Relaxed structures from a DFT study of interstitial Ar in HfSiO4 (I41/amd)

They can include metastable forms and reference structures, such as a clean host or a free molecule. Learned potentials proposed many of the starting structures, and made any amorphous part.

A periodic cell (ArHf42O168Si42, charge -1, atomic moments summing to 0.7 μB), relaxed in r2SCAN:
253
Lattice="-13.1625 0 5.9708 -6.5812 -13.1625 0 3.2906 3.2906 14.927" pbc="T T T"
O -4.493 -8.187 0.32
Si -3.294 -4.914 0.744
O -7.144 -12.718 1.25
O -6.578 -10.308 1.158
O -9.911 -12.726 1.829
O -3.284 -6.125 1.83
O -3.311 -3.709 1.835
Si -6.709 -11.522 2.246
Si -6.581 -4.937 2.239
Hf -3.311 -1.637 2.241
O -5.356 -8.207 2.647
O -7.786 -8.236 2.654
O -1.256 -1.743 2.675
O -5.377 -1.644 2.659
O -11.945 -11.509 3.316
O -7.796 -4.955 3.315
O -5.367 -4.934 3.323
O -7.828 -11.388 3.41
Hf -9.878 -11.512 3.747
Si -6.567 -8.224 3.732
Hf -9.869 -4.958 3.712
Hf -3.294 -4.917 3.74
Si -6.593 -1.638 3.738
O -9.882 -9.447 4.149
O -9.857 -7.023 4.14
O -9.756 -2.9 4.053
O -3.289 -6.99 4.16
O -3.318 -2.86 4.158
O -3.287 -0.424 4.15
O -13.14 -9.438 4.802
O -6.536 -9.434 4.817
O -13.155 -7.01 4.806
O -6.578 -7.007 4.813
O -6.597 -2.86 4.812
O -6.574 -0.426 4.821
O -0.027 -0.438 4.787
Hf -13.119 -11.514 5.212
Hf -6.573 -11.517 5.214
Si -9.866 -8.233 5.227
Hf -13.164 -4.947 5.224
Hf -6.586 -4.933 5.228
Si -9.882 -1.779 5.216
Si -3.297 -1.641 5.23
O -11.064 -11.513 5.645
O -15.134 -11.445 5.596
O -17.49 -11.081 5.583
O -11.085 -4.98 5.632
O -8.656 -4.94 5.636
O -4.509 -4.934 5.646
O -2.073 -4.927 5.647
O -8.638 -11.525 5.669
O -11.077 -2.207 6.218
O -15.224 -8.207 6.3
O -11.082 -8.233 6.306
O -8.645 -8.238 6.299
O -4.5 -8.202 6.321
O -8.667 -1.651 6.304
O -4.511 -1.638 6.311
O -2.077 -1.648 6.304
Si -9.854 -11.52 6.734
Si -16.291 -11.351 6.72
Hf -13.155 -8.234 6.717
Hf -6.573 -8.225 6.718
Si -9.871 -4.953 6.72
Si -3.29 -4.933 6.725
Hf -13.254 -1.731 6.717
Hf -6.585 -1.634 6.73
Ar -11.447 0.071 6.721
O -13.144 -10.296 7.139
O -6.572 -10.299 7.128
O -13.162 -6.184 7.138
O -6.58 -6.151 7.132
O -13.219 -3.778 7.118
O -6.576 -3.718 7.132
O -6.547 0.435 7.15
O 0.01 0.428 7.122
O -9.863 -10.301 7.807
O -16.387 -10.193 7.845
O -9.873 -6.182 7.788
O -3.285 -6.149 7.806
O -9.801 -3.784 7.849
O -3.288 -3.717 7.803
O -3.284 0.425 7.806
O -9.435 0.612 7.855
Si -13.137 -11.508 8.227
Hf -16.443 -8.175 8.231
Hf -9.866 -8.23 8.216
Hf -3.284 -8.225 8.222
Si -13.173 -4.969 8.217
Si -6.574 -4.935 8.212
Hf -9.834 -1.68 8.189
Hf -3.283 -1.644 8.214
Si 0.004 1.645 8.202
O -14.369 -8.213 8.638
O -11.937 -8.234 8.632
O -7.792 -8.227 8.622
O -5.358 -8.224 8.631
O -11.978 -1.696 8.595
O -7.759 -1.656 8.618
O -5.34 -1.646 8.634
O -1.209 -1.639 8.616
O -18.555 -11.592 9.206
O -11.908 -11.516 9.292
O -14.383 -4.951 9.302
O -7.78 -4.95 9.303
O -11.949 -4.946 9.286
O -5.353 -4.933 9.287
O -1.211 1.645 9.284
O 1.218 1.648 9.282
O -14.303 -11.428 9.363
Hf -16.408 -11.499 9.678
Si -13.151 -8.222 9.713
Si -6.578 -8.225 9.705
Hf -9.863 -4.938 9.699
Hf -3.282 -4.936 9.71
Si -13.173 -1.671 9.69
Si -6.56 -1.641 9.706
Si 0.007 -1.637 9.695
Hf -3.281 1.646 9.712
O -16.459 -9.425 10.139
O -9.867 -9.443 10.126
O -9.869 -7.011 10.118
O -3.273 -7.013 10.13
O -9.879 -2.867 10.123
O -3.278 -2.859 10.12
O -9.889 -0.425 10.084
O -3.277 -0.426 10.12
O -13.138 -9.424 10.809
O -6.587 -9.444 10.779
O -13.157 -7.003 10.79
O -6.577 -7.008 10.782
O -13.156 -2.868 10.796
O -6.571 -2.856 10.786
O -6.57 -0.422 10.782
O 0.006 -0.419 10.772
Hf -13.153 -11.504 11.205
Si -16.45 -8.211 11.209
Si -9.872 -8.223 11.201
Si -3.278 -8.233 11.211
Hf -13.159 -4.935 11.202
Hf -6.578 -4.933 11.194
Si -9.879 -1.63 11.176
Si -3.284 -1.641 11.197
Hf -0.002 1.653 11.191
O -17.672 -11.518 11.586
O -15.237 -11.518 11.611
O -11.09 -4.937 11.61
O -8.654 -4.929 11.607
O -4.499 -4.922 11.604
O -2.065 -4.923 11.61
O -4.504 1.648 11.614
O -2.074 1.651 11.614
O 2.063 1.658 11.594
O -15.231 -8.212 12.286
O -11.088 -8.216 12.282
O -8.658 -8.22 12.279
O -4.515 -8.232 12.263
O -11.091 -1.63 12.264
O -8.66 -1.626 12.257
O -4.505 -1.636 12.271
O -2.07 -1.634 12.277
Si -16.464 -11.511 12.676
Hf -13.159 -8.223 12.701
Hf -6.583 -8.215 12.69
Si -9.871 -4.93 12.684
Si -3.284 -4.911 12.686
Hf -13.162 -1.645 12.678
Hf -6.583 -1.64 12.68
Hf 0.003 -1.634 12.681
Si -3.292 1.651 12.693
O -13.167 -10.299 13.112
O -6.594 -10.295 13.107
O -13.161 -6.151 13.108
O -6.591 -6.133 13.085
O -13.158 -3.717 13.107
O -6.574 -3.71 13.1
O -6.587 0.43 13.109
O -0.023 0.436 13.09
O -16.463 -10.295 13.76
O -9.885 -10.293 13.768
O -9.871 -6.144 13.768
O -3.298 -6.11 13.774
O -9.87 -3.71 13.759
O -3.287 -3.692 13.76
O -9.88 0.438 13.762
O -3.3 0.435 13.771
Hf -9.875 -8.22 14.182
Hf -3.323 -8.184 14.199
Si -13.159 -4.933 14.184
Si -6.573 -4.929 14.177
Hf -9.872 -1.636 14.166
Hf -3.292 -1.635 14.181
Si -6.593 1.645 14.188
Si -0.041 1.645 14.176
O -5.425 -8.15 14.539
O -14.376 -8.235 14.606
O -11.949 -8.231 14.61
O -7.823 -8.224 14.602
O -7.801 -1.655 14.577
O -5.366 -1.651 14.585
O -11.94 -1.642 14.587
O -1.223 -1.622 14.598
O -14.375 -4.933 15.261
O -11.94 -4.932 15.259
O -7.79 -4.935 15.255
O -5.357 -4.931 15.259
O -7.81 1.649 15.267
O -5.377 1.649 15.267
O 1.151 1.598 15.274
O -1.256 1.653 15.254
Si -13.165 -8.237 15.694
Si -6.593 -8.223 15.668
Hf -9.862 -4.927 15.668
Hf -3.271 -4.935 15.664
Si -6.586 -1.651 15.658
Hf -9.878 1.648 15.675
Hf -3.309 1.655 15.68
O -16.44 -9.444 16.092
O -9.869 -9.437 16.083
O -9.868 -7.001 16.087
O -9.858 -2.855 16.074
O -3.285 -2.858 16.083
O -9.875 -0.426 16.08
O -3.302 -0.423 16.095
O -13.161 -2.851 16.745
O -6.581 -2.867 16.743
O -6.595 -0.431 16.721
O -13.172 -9.45 16.779
O -13.169 -7.009 16.757
O -6.576 -7.009 16.753
Si -9.872 -8.221 17.16
Hf -13.146 -4.922 17.163
Hf -6.568 -4.944 17.163
Si -9.87 -1.643 17.16
Hf -6.594 1.644 17.177
O -11.063 -4.909 17.56
O -8.638 -4.931 17.574
O -8.671 1.619 17.602
O -4.513 1.681 17.581
O -11.084 -8.234 18.231
O -11.09 -1.66 18.233
O -8.654 -1.639 18.24
O -15.237 -8.241 18.276
Hf -13.151 -8.183 18.689
Si -9.857 -4.931 18.651
Si -9.902 1.64 18.671
O -13.071 -6.075 19.005
O -13.162 -3.681 19.071
O -6.662 2.829 19.157
O -9.973 0.396 19.717
O -9.922 2.836 19.766
Si -13.146 -4.907 20.14
O -11.955 -1.644 20.558

A periodic cell (ArHf42O168Si42, charge +1, atomic moments summing to 0.9 μB), relaxed in r2SCAN:
253
Lattice="-13.1625 0 5.9708 -6.5812 -13.1625 0 3.2906 3.2906 14.927" pbc="T T T"
O -4.511 -8.242 0.334
Si -3.261 -4.952 0.75
O -6.588 -12.757 1.165
O -6.59 -10.33 1.165
O -9.874 -12.738 1.838
O -3.272 -6.162 1.83
O -3.293 -3.723 1.812
Si -6.588 -11.544 2.244
Si -6.564 -4.911 2.203
Hf -3.266 -1.647 2.252
O -7.798 -8.233 2.644
O -5.369 -8.245 2.648
O -1.211 -1.658 2.648
O -5.376 -1.615 2.681
O -11.951 -11.493 3.333
O -7.804 -11.529 3.321
O -7.79 -4.919 3.275
O -5.36 -4.913 3.297
Hf -9.875 -11.523 3.736
Si -6.584 -8.23 3.729
Hf -9.864 -4.944 3.722
Hf -3.287 -4.944 3.726
Si -6.591 -1.636 3.774
O -9.87 -9.449 4.146
O -3.297 -7.014 4.139
O -9.859 -2.869 4.133
O -3.297 -2.866 4.141
O -3.292 -0.436 4.149
O -9.862 -7.016 4.154
O -13.167 -9.439 4.822
O -6.588 -9.444 4.806
O -13.161 -7.009 4.811
O -6.583 -7.006 4.797
O -6.583 -2.863 4.824
O -6.592 -0.418 4.836
O -0.005 -0.435 4.802
Hf -13.171 -11.506 5.245
Hf -6.583 -11.522 5.214
Si -9.87 -8.233 5.228
Hf -13.146 -4.945 5.227
Hf -6.577 -4.939 5.212
Si -9.866 -1.661 5.228
Si -3.297 -1.653 5.228
O -17.677 -11.533 5.645
O -15.241 -11.522 5.647
O -11.093 -11.528 5.638
O -8.658 -11.529 5.638
O -11.077 -4.938 5.632
O -8.646 -4.938 5.622
O -4.509 -4.947 5.624
O -2.075 -4.946 5.629
O -15.238 -8.235 6.31
O -11.089 -8.233 6.304
O -8.654 -8.236 6.306
O -4.511 -8.226 6.297
O -11.087 -1.662 6.301
O -8.651 -1.656 6.312
O -4.513 -1.651 6.309
O -2.079 -1.652 6.304
Si -16.459 -11.528 6.722
Si -9.876 -11.531 6.712
Hf -13.163 -8.226 6.72
Hf -6.582 -8.225 6.71
Si -9.859 -4.938 6.71
Si -3.293 -4.945 6.706
Hf -13.158 -1.665 6.717
Hf -6.581 -1.643 6.743
O -13.159 -10.301 7.146
O -6.57 -10.301 7.111
O -13.161 -6.156 7.128
O -6.583 -6.151 7.119
O -13.156 -3.729 7.131
O -6.577 -3.718 7.134
O -6.578 0.431 7.147
O 0.015 0.42 7.103
O -16.456 -10.311 7.802
O -9.881 -10.31 7.787
O -9.864 -6.154 7.789
O -3.293 -6.158 7.792
O -9.858 -3.723 7.79
O -3.297 -3.728 7.779
O -9.872 0.42 7.802
O -3.304 0.419 7.801
Si -13.159 -11.518 8.226
Hf -16.451 -8.238 8.211
Hf -9.876 -8.224 8.204
Hf -3.296 -8.234 8.207
Si -13.159 -4.943 8.211
Si -6.582 -4.94 8.205
Hf -9.869 -1.65 8.212
Hf -3.287 -1.659 8.209
Si 0.001 1.637 8.173
O -14.382 -8.229 8.625
O -11.951 -8.212 8.613
O -7.799 -8.237 8.62
O -5.367 -8.217 8.607
O -11.942 -1.656 8.62
O -1.218 -1.652 8.619
O -7.791 -1.627 8.643
O -5.358 -1.631 8.645
O -1.216 1.62 9.232
O -18.533 -11.531 9.289
O -14.374 -11.525 9.309
O -11.948 -11.526 9.315
O -14.378 -4.937 9.286
O -11.944 -4.941 9.289
O -7.798 -4.943 9.285
O -5.367 -4.945 9.287
O 1.203 1.639 9.275
Hf -16.46 -11.519 9.703
Hf -9.865 -11.505 9.662
Si -13.161 -8.223 9.698
Si -6.577 -8.229 9.691
Hf -3.293 -4.954 9.685
Hf -9.872 -4.936 9.695
Si -13.157 -1.653 9.699
Si -6.574 -1.633 9.724
Si -0.003 -1.646 9.698
O -16.458 -9.443 10.11
O -9.918 -9.417 10.077
O -9.874 -6.998 10.116
O -3.297 -7.023 10.114
O -9.878 -2.865 10.108
O -3.303 -2.882 10.074
O -9.874 -0.432 10.119
O -3.24 -0.43 10.17
O -13.154 -9.441 10.776
O -6.536 -9.443 10.769
O -13.161 -7.009 10.782
O -6.592 -7.02 10.778
O -13.165 -2.866 10.779
O -6.6 -2.866 10.788
O -6.552 -0.435 10.837
O -0.025 -0.433 10.788
Hf 0.038 1.656 11.15
Hf -13.183 -11.502 11.209
Si -16.457 -8.228 11.191
Si -9.884 -8.221 11.181
Si -3.302 -8.239 11.197
Hf -6.593 -4.96 11.184
Hf -13.162 -4.933 11.192
Si -9.888 -1.653 11.189
Si -3.276 -1.702 11.188
O -1.987 1.944 11.45
O -17.677 -11.521 11.597
O -15.255 -11.492 11.59
O -4.515 -4.968 11.609
O -2.075 -4.971 11.601
O -11.094 -4.932 11.606
O -8.663 -4.942 11.6
O 2.067 1.628 11.62
O -4.42 1.668 11.625
O -8.668 -8.258 12.268
O -15.24 -8.223 12.271
O -11.087 -8.234 12.282
O -4.517 -8.243 12.279
O -2.052 -1.86 12.257
O -4.492 -1.762 12.273
O -11.098 -1.653 12.272
O -8.672 -1.669 12.271
Si -3.102 1.803 12.578
Si -16.466 -11.517 12.681
Hf -13.17 -8.197 12.682
Hf -6.582 -8.243 12.684
Si -3.291 -5.024 12.669
Si -9.877 -4.932 12.681
Hf -6.637 -1.727 12.692
Hf 0.026 -1.678 12.676
Hf -13.168 -1.65 12.68
O -13.192 -10.261 13.079
O -6.59 -10.31 13.108
O -6.59 -6.184 13.104
O -13.163 -6.145 13.102
O -6.624 -3.772 13.072
O -13.164 -3.716 13.098
O -0.051 0.421 13.111
O -6.827 0.49 13.154
O -2.488 0.43 13.355
O -16.472 -10.3 13.759
O -9.862 -10.345 13.824
O -9.873 -6.152 13.759
O -3.297 -6.212 13.768
O -3.273 -3.829 13.785
O -9.878 -3.721 13.767
O -9.886 0.428 13.76
Ar -4.576 0.242 13.879
Hf -3.3 -8.263 14.185
Hf -9.881 -8.195 14.179
Si -6.589 -4.968 14.181
Si -13.163 -4.927 14.181
Hf -3.189 -1.877 14.159
Hf -9.888 -1.643 14.179
Si -0.019 1.648 14.198
Si -6.72 1.758 14.217
O -14.38 -8.231 14.596
O -11.946 -8.226 14.61
O -7.814 -8.24 14.6
O -5.376 -8.246 14.597
O -5.395 -1.924 14.599
O -7.815 -1.683 14.591
O -1.184 -1.721 14.587
O -11.95 -1.633 14.591
O -5.367 -4.957 15.255
O -14.381 -4.93 15.256
O -11.945 -4.934 15.257
O -7.802 -4.945 15.263
O 1.212 1.625 15.259
O -7.894 1.728 15.308
O -1.212 1.692 15.32
O -5.504 1.883 15.343
Si -13.171 -8.217 15.685
Si -6.591 -8.237 15.676
Hf -3.294 -4.998 15.695
Hf -9.876 -4.92 15.674
Si -6.597 -1.711 15.672
Hf -9.911 1.644 15.682
Hf -3.259 1.759 15.809
O -3.25 -0.415 16.017
O -16.481 -9.453 16.088
O -9.869 -9.402 16.123
O -9.877 -6.989 16.084
O -9.873 -2.858 16.087
O -3.245 -2.877 16.077
O -9.878 -0.427 16.084
O -13.133 -2.867 16.743
O -6.55 -0.428 16.683
O -13.206 -9.404 16.802
O -13.164 -6.993 16.752
O -6.59 -7.02 16.754
O -6.629 -2.881 16.794
Si -9.879 -8.171 17.193
Hf -6.59 -4.952 17.175
Hf -13.158 -4.94 17.165
Si -9.864 -1.641 17.164
Hf -6.618 1.669 17.182
O -11.088 -4.938 17.58
O -8.658 -4.941 17.585
O -8.669 1.629 17.601
O -4.496 1.658 17.59
O -11.082 -1.644 18.242
O -8.648 -1.631 18.242
O -15.252 -8.24 18.253
O -11.098 -8.203 18.26
Hf -13.179 -8.225 18.668
Si -9.875 -4.937 18.663
Si -9.88 1.627 18.673
O -13.17 -6.162 19.076
O -13.147 -3.737 19.07
O -6.576 2.853 19.082
O -9.882 0.412 19.747
O -9.885 2.842 19.746
Si -13.162 -4.95 20.156
O -11.931 -1.646 20.558

A periodic cell (ArHf42O168Si42), relaxed in r2SCAN:
253
Lattice="-13.1625 0 5.9708 -6.5812 -13.1625 0 3.2906 3.2906 14.927" pbc="T T T"
O -4.507 -8.22 0.329
Si -3.285 -4.93 0.74
O -6.551 -12.727 1.153
O -6.58 -10.299 1.167
O -9.889 -12.728 1.825
O -3.308 -6.147 1.816
O -3.282 -3.716 1.823
Si -6.575 -11.519 2.241
Si -6.593 -4.937 2.242
Hf -3.321 -1.635 2.217
O -1.263 -1.516 2.561
O -7.801 -8.225 2.656
O -5.368 -8.226 2.652
O -5.385 -1.642 2.652
O -11.947 -11.523 3.327
O -7.793 -11.529 3.319
O -7.807 -4.934 3.325
O -5.378 -4.935 3.321
Hf -9.873 -11.514 3.732
Si -6.584 -8.223 3.733
Hf -9.879 -4.93 3.742
Hf -3.323 -4.933 3.72
Si -6.598 -1.644 3.737
O -9.873 -9.44 4.144
O -3.313 -7.002 4.134
O -3.334 -2.858 4.142
O -3.303 -0.426 4.142
O -9.879 -7.003 4.152
O -9.894 -2.858 4.161
O -13.169 -9.439 4.804
O -6.58 -9.442 4.81
O -13.167 -7.008 4.809
O -6.59 -7.007 4.811
O -6.604 -2.863 4.812
O -0.021 -0.457 4.836
O -6.598 -0.428 4.815
Hf -13.163 -11.515 5.226
Hf -6.571 -11.511 5.223
Si -9.874 -8.224 5.224
Hf -13.162 -4.937 5.225
Hf -6.602 -4.931 5.229
Si -9.898 -1.644 5.245
Si -3.33 -1.64 5.219
O -17.671 -11.493 5.628
O -15.237 -11.503 5.639
O -11.085 -11.515 5.635
O -8.652 -11.519 5.635
O -2.143 -5.004 5.612
O -11.098 -4.919 5.65
O -4.544 -4.926 5.644
O -8.669 -4.925 5.654
O -15.236 -8.21 6.301
O -11.089 -8.227 6.305
O -8.656 -8.223 6.302
O -4.511 -8.207 6.302
O -11.109 -1.652 6.335
O -8.677 -1.65 6.318
O -4.543 -1.649 6.297
O -2.148 -1.569 6.349
Si -16.459 -11.504 6.71
Si -9.87 -11.519 6.714
Hf -13.16 -8.223 6.712
Hf -6.579 -8.221 6.717
Si -9.886 -4.92 6.735
Si -3.333 -4.938 6.723
Hf -13.181 -1.64 6.719
Hf -6.602 -1.639 6.72
Hf -0.128 -1.586 6.728
O -13.152 -10.293 7.125
O -6.576 -10.294 7.124
O -6.587 -6.151 7.131
O -13.124 -6.149 7.137
O -6.59 -3.716 7.135
O -6.579 0.44 7.126
O -0.032 0.445 7.134
O -13.193 -3.716 7.156
O -16.458 -10.284 7.791
O -9.864 -10.303 7.793
O -9.886 -6.147 7.808
O -3.31 -6.146 7.807
O -9.889 -3.722 7.838
O -3.297 -3.713 7.789
O -9.895 0.441 7.777
O -3.306 0.436 7.804
Si -13.157 -11.508 8.207
Si -6.582 -11.498 8.214
Hf -16.458 -8.211 8.205
Hf -9.86 -8.245 8.204
Hf -3.29 -8.217 8.217
Si -13.157 -4.939 8.226
Si -6.578 -4.935 8.208
Hf -9.869 -1.634 8.238
Hf -3.319 -1.637 8.216
O -14.381 -8.238 8.613
O -11.943 -8.23 8.631
O -7.783 -8.243 8.61
O -5.359 -8.219 8.624
O -7.769 -1.623 8.599
O -5.357 -1.642 8.622
O -1.222 -1.599 8.623
O -11.986 -1.706 8.715
O -18.526 -11.52 9.301
O -14.373 -11.492 9.283
O -11.943 -11.514 9.288
O -14.402 -5.038 9.274
O -11.965 -4.895 9.349
O -7.791 -4.949 9.289
O -5.363 -4.934 9.288
O -1.215 1.653 9.292
O 1.224 1.652 9.28
Hf -16.443 -11.466 9.684
Si -13.17 -8.252 9.695
Si -6.576 -8.226 9.702
Hf -9.832 -5.001 9.714
Hf -3.296 -4.939 9.715
Si -13.302 -1.652 9.691
Si 0.027 -1.651 9.675
Si -6.571 -1.644 9.702
Hf -3.294 1.64 9.702
O -9.739 -0.338 10.045
O -9.877 -9.469 10.12
O -16.447 -9.419 10.117
O -9.788 -7.073 10.054
O -3.294 -7.005 10.126
O -3.275 -2.864 10.114
O -9.668 -2.743 10.122
O -3.288 -0.433 10.117
O -13.722 -2.864 10.674
O -13.161 -9.457 10.784
O -6.577 -9.444 10.779
O -13.205 -7.04 10.78
O -6.575 -7.009 10.783
O -6.544 -2.864 10.775
O -6.559 -0.426 10.779
O 0.044 -0.434 10.755
Si -16.456 -8.206 11.198
Si -9.868 -8.244 11.191
Si -3.292 -8.222 11.203
Hf -13.291 -5.016 11.183
Hf -6.56 -4.931 11.196
Si -3.262 -1.65 11.192
Si -9.691 -1.465 11.193
Hf -6.577 1.639 11.198
Hf 0.002 1.644 11.186
O -17.661 -11.493 11.623
O -15.229 -11.505 11.615
O -10.979 -5.456 11.618
O -8.614 -4.94 11.603
O -4.496 -4.936 11.613
O -2.069 -4.932 11.627
Ar -11.577 -3.204 11.588
O -4.505 1.633 11.611
O -2.072 1.63 11.606
O 2.07 1.644 11.611
O -11.086 -8.251 12.271
O -15.239 -8.213 12.277
O -8.655 -8.23 12.273
O -4.508 -8.226 12.282
O -4.468 -1.651 12.281
O -8.525 -1.619 12.298
O -2.044 -1.649 12.264
O -10.853 -1.14 12.312
Si -16.44 -11.492 12.701
Hf -13.161 -8.242 12.693
Hf -6.582 -8.228 12.687
Si -9.817 -5.073 12.694
Si -3.285 -4.935 12.7
Hf -6.513 -1.647 12.711
Hf 0.017 -1.648 12.671
Si -3.287 1.631 12.686
O -13.161 -10.303 13.108
O -6.595 -10.304 13.088
O -13.219 -6.162 13.096
O -6.579 -6.153 13.109
O -13.422 -3.729 13.137
O -6.551 -3.72 13.105
O -6.563 0.429 13.114
O -0.01 0.422 13.082
O -9.902 -3.763 13.693
O -16.456 -10.262 13.765
O -9.868 -10.318 13.769
O -9.753 -6.199 13.849
O -3.295 -6.152 13.777
O -3.287 -3.718 13.775
O -3.286 0.416 13.767
O -9.765 0.51 13.846
Hf -9.866 -8.256 14.199
Hf -3.289 -8.226 14.183
Si -13.228 -4.947 14.184
Si -6.574 -4.933 14.187
Hf -9.831 -1.589 14.156
Hf -3.269 -1.649 14.187
Si -6.575 1.647 14.19
Si -0.014 1.639 14.162
O -11.956 -1.683 14.514
O -14.376 -8.23 14.601
O -11.945 -8.225 14.594
O -7.794 -8.24 14.593
O -5.362 -8.23 14.599
O -7.775 -1.648 14.612
O -5.342 -1.644 14.611
O -1.207 -1.637 14.587
O -11.965 -4.939 15.217
O 1.205 1.637 15.227
O -14.401 -4.988 15.304
O -7.79 -4.909 15.268
O -5.361 -4.938 15.268
O -5.356 1.645 15.265
O -1.225 1.64 15.252
O -7.777 1.67 15.286
Si -13.159 -8.228 15.679
Si -6.582 -8.224 15.673
Hf -9.876 -4.937 15.66
Hf -3.291 -4.937 15.68
Si -6.564 -1.642 15.689
Hf -3.299 1.639 15.677
Hf -9.857 1.662 15.682
O -16.451 -9.435 16.094
O -9.873 -9.449 16.092
O -9.883 -7.013 16.112
O -9.876 -2.865 16.055
O -3.288 -2.863 16.092
O -9.883 -0.434 16.081
O -3.289 -0.43 16.092
O -13.152 -2.868 16.724
O -13.156 -9.441 16.764
O -13.152 -7.014 16.76
O -6.583 -7.007 16.753
O -6.564 -2.857 16.767
O -6.572 -0.424 16.766
Si -9.868 -1.66 17.15
Si -9.875 -8.233 17.177
Hf -13.165 -4.942 17.163
Hf -6.584 -4.93 17.169
Hf -6.586 1.651 17.18
O -11.091 -4.928 17.565
O -8.659 -4.928 17.575
O -8.661 1.641 17.587
O -4.522 1.645 17.585
O -15.237 -8.223 18.25
O -11.08 -1.661 18.237
O -8.655 -1.653 18.237
O -11.09 -8.239 18.257
Hf -13.162 -8.224 18.665
Si -9.878 -4.933 18.651
Si -9.88 1.641 18.664
O -13.156 -6.146 19.07
O -13.159 -3.714 19.064
O -6.602 2.865 19.092
O -9.877 0.423 19.742
O -9.874 2.859 19.741
Si -13.161 -4.928 20.148
O -11.939 -1.648 20.561

A periodic cell (ArHf16O64Si16), relaxed in r2SCAN with forces of up to 0.18 eV/Å left:
97
Lattice="6.5812 -6.5812 5.9708 6.5812 6.5812 5.9708 -6.5812 -6.5812 5.9708" pbc="T T T"
O 1.212 -1.704 2.638
O -1.222 -1.64 2.661
Si 0.008 -1.67 3.726
Hf 3.247 1.612 3.699
O 3.318 -0.448 4.146
O 3.279 -2.883 4.156
O 0.011 -2.877 4.823
O 0.08 -0.446 4.797
Hf 0.056 -4.999 5.202
Si 3.317 -1.654 5.219
O -2.232 -5.286 5.602
O -4.612 -5.04 5.573
O 2.106 -5.031 5.56
O 4.497 -4.937 5.617
O 4.509 1.649 5.606
O 2.082 1.666 5.63
O 4.524 -1.677 6.299
O 2.108 -1.607 6.302
Si -3.475 -5.132 6.705
Si 3.278 -4.952 6.692
Hf 6.577 -1.667 6.706
Hf 0.087 -1.555 6.701
Si 3.303 1.649 6.705
Hf 6.579 4.925 6.71
Ar -1.704 -3.295 6.789
O -0.008 -6.17 7.11
O 6.57 -6.173 7.129
O 6.557 -3.736 7.136
O 6.556 0.414 7.131
O 6.555 2.848 7.12
O 0.537 -3.788 7.163
O 3.276 -6.173 7.748
O -3.364 -6.278 7.825
O -3.704 -3.916 7.818
O 3.294 -3.738 7.773
O 3.314 0.427 7.779
O 3.306 2.856 7.804
Hf -3.296 -8.29 8.212
Hf 3.284 -8.236 8.199
Si 0.118 -4.963 8.203
Si 6.562 -4.96 8.21
Hf 3.288 -1.658 8.203
Si 6.556 1.635 8.204
O 1.205 -8.261 8.602
O -1.223 -8.249 8.614
O 5.354 -1.662 8.617
O -1.225 -1.572 8.607
O 1.209 -1.59 8.61
O 7.782 -1.638 8.614
O -1.203 -4.874 9.181
O 5.337 -4.966 9.279
O 7.737 -5.01 9.338
O 5.361 1.641 9.314
O 7.776 1.639 9.286
O 1.232 -5.053 9.365
Si -0.005 -8.242 9.69
Hf 3.292 -4.94 9.688
Si 6.567 -1.668 9.69
Si -0.011 -1.632 9.688
Hf 3.275 1.608 9.712
Hf 9.864 1.629 9.687
O 3.169 -6.996 10.009
O 3.266 -2.89 10.096
O 9.887 -2.872 10.059
O 3.241 -0.487 10.055
O 9.861 -0.459 10.097
O 3.367 -9.432 10.202
O 0.004 -2.87 10.746
O -0.004 -9.457 10.772
O -0.022 -7.03 10.776
O 6.576 -2.883 10.759
O 6.59 -0.454 10.768
O -0.026 -0.438 10.785
Hf -0.049 -11.53 11.172
Si 3.287 -8.107 11.172
Hf -0.003 -4.947 11.183
Hf 6.572 -4.949 11.177
Si 3.276 -1.672 11.173
Si 9.871 -1.681 11.175
O 2.06 -4.953 11.628
O 4.494 -4.929 11.604
O 4.478 -7.666 12.181
O 4.5 -1.684 12.244
O 8.649 -1.688 12.248
O 2.086 -8.24 12.275
O 2.063 -1.673 12.254
O 11.084 -1.674 12.257
Si 3.282 -4.955 12.685
Hf 6.566 -1.666 12.673
O 6.639 -6.121 13.075
O 6.554 -3.714 13.081
O 3.203 -6.131 13.815
O 3.298 -3.74 13.765
Hf 3.232 -8.169 14.178
Si 6.584 -4.917 14.165
O 5.356 -4.959 15.231
O 7.793 -4.911 15.233
